In experiments on CdSe (P63mc), the band gap is 1.7 eV (hexagonal). HSE06 gives wurtzite CdSe a theoretical band gap of 1.6 eV. DD-r2SCANH gives Zn$_{3}$CdSe$_{2}$Te$_{2}$ [Pm] a theoretical band gap of 1.8 eV. HSEsol gives AlGa$_{4}$PAs$_{4}$ [R3m] (-1.5% isotropic strain within the (0001) plane) a theoretical band gap of 1.6 eV. sX-LDA predicts that Cs$_{2}$RbCl$_{3}$ (cesium rubidium chloride) [P$\bar{3}$m1] has a theoretical band gap of 5.5 eV. r2SCAN+SOC gives HgMoO$_{4}$ (mercury molybdenum oxide) [C2/c] (-2.4% isotropic strain within the (100) plane) a theoretical band gap of 2.5 eV. HSEsol gives B7P2As3Sb2 [R3m] a theoretical band gap of 0.9 eV. PBEsol gives ZrRuRhZn [Pmmm] a theoretical band gap of 0.0 eV. GW (G₀W₀@HSE06) gives NaRbS (sodium rubidium sulfide) [P4$_{2}$/mmc] a theoretical band gap of 3.4 eV. M06-SX gives BSi$_{2}$P [I$\bar{4}$2d] a theoretical band gap of 0.9 eV. Experimentally, YInO3 (P63cm) has a band gap of 3.8 eV (powder, diffuse reflectance edge). BLYP predicts that YInO3 [Pnma] has a theoretical band gap of 2.9 eV. In the lab, CuBiS2 (Pnma) shows a band gap of 1.65 eV (approximate value). sX-LDA predicts that CuBiS2 [Pnma] has a theoretical band gap of 1.3 eV. r²SCAN predicts that intermetallic SrNb$_{2}$Cu$_{2}$ [I4/mmm] has a theoretical band gap of 0.0 eV. HSE06@PBE predicts that cubic double perovskite WMgBa$_{2}$O$_{6}$ has a theoretical band gap of 4.7 eV. M06 gives InPS3 [Immm] (remark: doubtful: the run may have ended in a false, metastable or unconverged electronic or spin state) a theoretical band gap of 3.2 eV. PBE0 gives Ga$_{4}$HgSb$_{4}$S [R3m] a theoretical band gap of 1.1 eV. As measured, CaF2 (Fm-3m) has a band gap of 11.92 eV. DD-PBE0 gives fluorite CaF$_{2}$ a theoretical band gap of 12.6 eV.